Simulation summary

* BiSe in P21/c: LDA mean atomic volume 29.1 Å³/atom; vs experiment: BiSe (Fm-3m): volume 26.87 Å³/atom (diffraction)
* Ti₂NBr in P-6m2, +2% biaxial strain parallel to (0001): PBEsol frequency of the lowest Γ-point optical mode (negative values denote imaginary frequencies) 160.1 cm^-1
* PbNbCSn in P3m1: PBE density ρ 8.067 g cm⁻³, average nearest-neighbour interatomic distance 2.326 Å, a 3.407 Å, length of lattice vector c 8.820 Å, mean first-shell distance ⟨R⟩ for the Nb site 1.948 Å
* WC-type MoP, +2.4% biaxial strain parallel to (0001): PBEsol strain component in the direction normal to (0001) -1.448 %